{"compound": "Ir7MnBi8O32", "space_group": "P1", "method": "r2SCANh", "remark": "the magnetic order is undecided", "largest atomic magnetic moment [Bohr magnetons]": 2.61, "magnetic polarization J [T]": 0.02, "magnetic energy difference ΔE = E_other − EFM (lowest-energy other order) [meV per magnetic atom]": -20}
{"compound": "DyKS2", "space_group": "P63/mmc", "method": "r2SCAN meta-GGA", "average volume per atom [Å3/atom]": 25.8, "expt.": "DyKS2 (R-3m): volume = 25.68 Å³/atom (294 K, diffraction)"}
{"compound": "Y8AlB32", "space_group": "Imm2", "system": "no spin", "method": "r2SCAN meta-GGA", "heat of formation [eV per atom]": -0.54}
{"compound": "Ni16TiSi15O48", "space_group": "P1", "method": "r2SCAN+U", "average volume per atom [Å3/atom]": 10.8}
{"compound": "Sc2SbS", "space_group": "Pnma", "method": "r2SCAN meta-GGA", "shear modulus [GPa]": 52, "tensile modulus [GPa]": 130}
{"compound": "CaPt3Ge", "space_group": "P4mm", "method": "r2SCAN meta-GGA", "bulk elastic modulus [GPa]": 138}
{"compound": "ThGa2", "space_group": "I41/amd", "method": "r2SCAN meta-GGA", "bulk elastic modulus [GPa]": 103}
{"compound": "Nb8Sr2O11", "space_group": "I4/mmm", "method": "DFT (PBEsol)", "average volume per atom [Å3/atom]": 13.0}